compound & space group & functional & result & observed \\
\hline
MnB2 & P6/mmm & r2SCAN & density of states within about 0.4 eV of the Fermi level 0.135 states/eV per atom; largest spin moment on one atom 2.797 μB & ordered moment = 2.6 μB (powder, for Mn, neutron diffraction) \\
CsGaCdCl6 & #149 & r2SCAN & lattice constant a 6.538 Å; lattice constant c 7.799 Å; density 3.036 g/cm³; mean distance to the nearest neighbour 2.532 Å & - \\